| Formula | Symmetry | Case | Method | Volume [Å³ per atom] | experimental value |
|---|---|---|---|---|---|
| SrTiO3 | P4mm, No. 99 | -0.8% (001) biaxial strain | PBEsol | 11.7 | unstrained SrTiO3 (Pm-3m): volume = 11.91 Å³/atom (diffraction) |
| Sn2S2SeTe | P3m1, No. 156 | - | PBE+D3(BJ) | 25.2 | - |
| TiTaAlC | P63mc, No. 186 | - | PBE | 14.2 | - |
| stishovite (SiO2) | P42/mnm | - | PBEsol | 7.9 | volume = 7.75 Å³/atom (diffraction) |
| gray As | - | - | vdW-DF-C09 | 21.8 | volume = 21.33 Å³/atom (78 K, diffraction) |
| ScZnInO4 | R3m | +1% biaxial strain in the (0001) plane | PBEsol | 12.7 | - |
| YFe6Ge6 | Cmcm, No. 63 | - | PBE | 14.2 | - |
| YGaN2 | I41/amd, No. 141 | - | PBEsol | 12.3 | - |